Simulation summary

## BaSc$_2$Ag$_3$ (space group P4/mmm)
vdW-DF2 results
cell volume per atom: 25.5 Å³ per atom

## ZnTiF6 (space group Fm-3m)
r2SCAN results
cell volume per atom: 14.6 Å³ per atom

## NbPd$_3$ (space group Fmmm)
HSEsol results
cell volume per atom: 14.7 Å³ per atom
measured: NbPd3 (I4/mmm): volume = 14.90 Å³/atom (diffraction)

## K2Li4LaAcAs4 (space group C2/m)
r2SCAN results
cell volume per atom: 25.4 Å³ per atom